[r²SCAN] W6Ni7 in #166, under biaxial strain of +1% in the (0001) plane: atomic volume = 12.9 Å3/atom
[r2SCAN+rVV10] wolframite-type indium orthoniobate: atomic volume = 12.0 Å3/atom [expt.: volume 11.96 Å³/atom (diffraction)]
[r²SCAN] Na2ThSb2 in #164: atomic volume = 31.7 Å3/atom
[GGA-PBEsol] Ca2N2S in #15, external pressure of 2 GPa: atomic volume = 16.4 Å3/atom
[r²SCAN] ScPb2TaO6 in #127, uniaxially strained by -3% along [100]: atomic volume = 13.3 Å3/atom
[PET-OMat-S (machine-learned potential)] V5Ge3 in #193: atomic volume = 14.1 Å3/atom [expt.: volume 14.23 Å³/atom (diffraction)]
[r2SCAN+D3(BJ)] Hf2Sn3S6Se4 in #156: atomic volume = 23.9 Å3/atom
[WC] tetragonal germanium disulphide in #122: atomic volume = 23.2 Å3/atom [expt.: volume 22.88 Å³/atom (diffraction)]
[PET-OMat-S (machine-learned potential)] NpIr2Si2 in P4/nmm, +1.5% uniaxial strain along [001] (remark: not the ground state): atomic volume = 16.9 Å3/atom
[PET-OMat-S+D3(BJ) (machine-learned potential)] KTaI6 in #12: atomic volume = 41.0 Å3/atom
[MACE-MPA-0 (machine-learned potential)] L12 PtNi3 in Pm-3m, -1% biaxial strain in the (111) plane: atomic volume = 12.1 Å3/atom
[optB88-vdW] ordered BaTe0.75S0.25 in #221: atomic volume = 41.4 Å3/atom
[GGA-PBEsol] Mn2Ni9Sb in P4/mmm: atomic volume = 11.4 Å3/atom
[rVV10] Ge3H10Cl2N2O4 in #2: atomic volume = 12.5 Å3/atom
[EAM (force field)] PtAu4Ag4 in #139: atomic volume = 16.5 Å3/atom
[r²SCAN] CrRu2ZnN in #123: atomic volume = 12.4 Å3/atom
[r²SCAN] HgCd4SeTe4 in #8, external pressure of 4.5 GPa: atomic volume = 31.1 Å3/atom
[optB86b-vdW] hexagonal La2O2S in P-3m1, +3% biaxial strain in the (0001) plane: atomic volume = 20.2 Å3/atom [expt.: unstrained La2O2S (P-3m1): volume 19.70 Å³/atom (diffraction)]
[HSE06+D3(BJ)] C8H6As2O2Te4 in #2, external pressure of 1.5 GPa: atomic volume = 14.3 Å3/atom
[GGA-PBEsol] Ag4Co3IrTe8 in #166, under biaxial strain of -3% in the (0001) plane: atomic volume = 23.6 Å3/atom
[GGA-PBEsol] Ta2NbIr3Al3 in #38: atomic volume = 15.4 Å3/atom
[GGA-PBEsol] CsHgNO3Cl2 in #194: atomic volume = 21.7 Å3/atom
[r2SCAN+D4] SiS2 in Pa-3: atomic volume = 15.5 Å3/atom [expt.: SiS2 (I-42d): volume 21.34 Å³/atom (diffraction)]
[HISS] Pt2Ni3Si4 in P3m1 (remark: doubtful: it relaxed to a cell whose proportions differ from the given one's by over 8%): atomic volume = 13.6 Å3/atom